First-principles data

N12-SX run on trigonal Pb2As2S3Po2 (P-3m1) finished: theoretical bandgap energy = 0.48 eV
HSE12 run on B2 TiPt finished: theoretical bandgap energy = 0.00 eV
HISS run on CS2 (Cmce) finished: theoretical bandgap energy = 4.62 eV
r2SCAN+D3(BJ) run on monoclinic InPS (C2/m) finished: theoretical bandgap energy = 1.05 eV
HSE12s run on body-centered cubic phosphorus finished: theoretical bandgap energy = 0.00 eV; vs measured: P (orthorhombic black phosphorus (A17), Cmce): band gap 0.35 eV
AM05 run on η-manganese(II) nitride, no spin finished: theoretical bandgap energy = 0.00 eV
r2SCAN+rVV10 run on tetragonal Sr2HfNbSe6 (P4/mmm) finished: theoretical bandgap energy = 0.00 eV
rVV10 run on O (Cmcm), started as P-1 finished: theoretical bandgap energy = 0.92 eV
AM05 run on rhombohedral Nb2Fe3Ni (R-3m), spins up-up-down finished: theoretical bandgap energy = 0.00 eV
r²SCAN run on orthorhombic Mg3MoN3 (Cmcm), +0.8% biaxial strain in the (001) plane finished: theoretical bandgap energy = 0.00 eV
CAM-B3LYP run on orthorhombic C2HgN2O2 (Cmce) finished: theoretical bandgap energy = 7.99 eV; vs measured: optical gap 4.4 eV (optical measurement)
HSE run on monoclinic CaY2Au2AgIn3 (Cm) finished: theoretical bandgap energy = 0.00 eV
HSE run on tetragonal PZO (I4/m), at 5 GPa finished: theoretical bandgap energy = 2.95 eV
r2SCAN-L run on tetragonal Ir2Ni2GeSi (P4mm) finished: theoretical bandgap energy = 0.00 eV
PBEsol+SOC run on tetragonal Mo2FeGaN (P4/mmm) finished: theoretical bandgap energy = 0.00 eV
GGA-PBEsol run on orthorhombic VPd3 (Fmmm), -1% biaxial strain in the (001) plane finished: theoretical bandgap energy = 0.00 eV
AM05 run on orthorhombic TiPtSi2 (Pmmm) finished: theoretical bandgap energy = 0.00 eV
HSE run on tetragonal Pt2SSe (P-4m2) finished: theoretical bandgap energy = 1.36 eV
WC run on orthorhombic Rb2LiAgBr2Cl2 (Pmm2) finished: theoretical bandgap energy = 2.43 eV
WC run on orthorhombic Si5Ge4Sn (Imm2) finished: theoretical bandgap energy = 0.00 eV
r²SCAN run on Ta4N5 (I4/m), -3% biaxial strain in the (100) plane, other dimensions held finished: theoretical bandgap energy = 0.00 eV
HSEsol run on trigonal Rb2NaCoH6 (P-3m1) finished: theoretical bandgap energy = 4.09 eV
HSE run on tetragonal La2LuAlO6 (I4/m) finished: theoretical bandgap energy = 4.75 eV
M05-2X run on monoclinic CsLiCdSe2 (Cm) finished: theoretical bandgap energy = 5.06 eV